{"compound": "rubidium sodium sulfide RbNa5S6", "space_group": "Amm2", "system": "+3% biaxial strain in (010), no Poisson relaxation", "method": "DFT-HSE06", "calculated energy gap [eV]": 1.98}
{"compound": "ordered Cd0.25Zn0.75S", "space_group": "P3m1", "system": "under uniaxial strain of +2.4% in the [1-100] direction, other dimensions fixed", "expt.": "Cd0.25Zn0.75S (alloy, P63mc): band gap 3.2 eV (film, optical absorption)", "method": "HSE06@PBE", "calculated energy gap [eV]": 2.59}
{"compound": "SnGeSeTe", "space_group": "Amm2", "method": "DFT-PBEsol", "calculated energy gap [eV]": 0.00}
{"compound": "zinc blende BeSe", "expt.": "band gap 4.3 eV (adamantine, 300 K)", "method": "SCAN", "calculated energy gap [eV]": 3.11}